RbBaAgVSe4 (space group I-4) was studied in r2SCAN+rVV10, where its volume equals 29 Å³ per atom. LiRh2Ge (space group No. 225) was studied in r2SCAN-L, where its volume equals 13 Å³ per atom. Experiment gives unstrained ZnO (P63mc) a volume of 11.80 Å³/atom (diffraction). Within Tersoff (force field), ZnO (space group No. 108) (-1.5% (110) biaxial strain) (remark: doubtful: it relaxed to a cell whose proportions differ from the given one's by over 8%) is found to have a volume of 14 Å³ per atom. Within r2SCAN+D3(BJ), W2AlC (space group No. 194) (-2.25% (10-10) biaxial strain) is found to have a volume of 13 Å³ per atom.